First-principles data

When a neutral Si vacancy (site 2 of 6) in Si8CGe7 (Pmm2) (32-atom cell, from the pure elements) is calculated with optPBE-vdW (remark: doubtful: it includes the strain energy of another functional's geometry), the E_f is 1.7 eV.
We ran HSE06 on YSc3Al2N6 (Cm) and found that its average distance d_avg from Sc to the 6 nearest atoms is 2.231 angstrom and its average distance d_avg from Y to the 6 nearest atoms is 2.309 angstrom.
We ran HSE06 on tin(II) bromide (SnBr2) (P63/m) and found that its calculated Eg^dir is 3.359 eV. Experimentally, SnBr2 (Pnma) has a band gap of 3.4 eV (powder, 300 K, diffuse reflectance).
We ran PBEsol on the (001) surface of Pb2SnS3 (Pmmn) (11.8 Å film) and found that its specific surface energy is 0.2 J/m^2.